Calculated properties

Crystal; Symmetry; Method; V/N [Å³ per atom]; observed
La16Bi16O47S; P1; B3LYP; 20; -
BaLaN4; C2, #5; r2SCAN meta-GGA; 16; -
AgHgSe; C2/m, #12; r2SCAN+rVV10; 25; -
titanium nickelide; P-3, #147; r2SCAN meta-GGA; 13; volume = 13.66 Å³/atom (diffraction)
La2CoGaO6; R-3, #148; r2SCAN+rVV10; 11; -
Hf2PSe2; R-3m, #166; r2SCAN+rVV10; 22; -
Cu3Au-type NiPt3; -; r2SCAN meta-GGA; 14; -
Y2IrGa3; Cm, #8; r2SCAN+rVV10; 19; -
LaAg2Ga3; P6/mmm; r2SCAN meta-GGA; 20; -
B2 YZn; Pm-3m; r2SCAN meta-GGA; 23; volume = 22.56 Å³/atom (diffraction)
Ta16C8SbAs7; P-6m2, #187; r2SCAN meta-GGA; 14; -
austenite (elemental iron); -; r2SCAN meta-GGA; 12; volume = 11.89 Å³/atom (diffraction)
Mg2HgSe3; I-4m2, #119; r2SCAN+rVV10; 27; -
Li4SrP2; R-3m, #166; r2SCAN+rVV10; 18; -
BiIrSe; P213; HSE06+D3; 20; -
Li5ReN4; Pmmn, #59; r2SCAN+rVV10; 11; -